{"formula": "Mo₂Mn₃Si", "sg": "P6₃/mmc", "xc": "DFT-r2SCAN", "elastic shear modulus [GPa]": 123, "E [GPa]": 304}
{"formula": "AlB2-type chromium diboride", "xc": "DFT-r2SCAN", "elastic shear modulus [GPa]": 198, "E [GPa]": 460, "expt.": "shear modulus 175 GPa (single crystal, 300 K, rectangular parallelepiped resonance), Young's modulus 540 GPa"}
{"formula": "MgMn2Ga", "sg": "I4/mmm", "xc": "DFT-r2SCAN", "elastic shear modulus [GPa]": 41.4, "E [GPa]": 104}
{"formula": "Cr₂TeO₆", "sg": "P4₂/mnm", "xc": "r2SCAN+U", "elastic shear modulus [GPa]": 117, "E [GPa]": 299}
{"formula": "beta-trisilicon tetranitride", "sg": "P6₃/m", "xc": "DFT-r2SCAN", "elastic shear modulus [GPa]": 131, "E [GPa]": 336, "expt.": "shear modulus 121 GPa (ceramic, hot-pressed NC-132, with sintering additive, uncorroded), Young's modulus 310 GPa (ceramic, hot-pressed, Si3N4 > 95%)"}
{"formula": "Ca₂SnI₃", "sg": "P3m1", "xc": "r2SCAN+rVV10", "elastic shear modulus [GPa]": 10, "E [GPa]": 25}
{"formula": "FeRhO₃", "sg": "P6₃/mmc", "xc": "r2SCAN+U", "elastic shear modulus [GPa]": 83, "E [GPa]": 221}
{"formula": "MgSO₄·4H₂O", "sg": "P1", "xc": "r2SCAN+rVV10", "elastic shear modulus [GPa]": 16, "E [GPa]": 41}
{"formula": "Li2BeGeO4", "sg": "I-4", "xc": "r2SCAN+rVV10", "elastic shear modulus [GPa]": 65, "E [GPa]": 163}
{"formula": "NiPt", "sg": "R3̄m", "xc": "DFT-r2SCAN", "elastic shear modulus [GPa]": 104, "E [GPa]": 270}
{"formula": "Ta₂NbO₈", "sg": "C2", "xc": "DFT-r2SCAN", "elastic shear modulus [GPa]": 67, "E [GPa]": 179}
{"formula": "Mn₂VO₆", "sg": "P4₂/mnm", "xc": "r2SCAN+U", "elastic shear modulus [GPa]": 127, "E [GPa]": 324}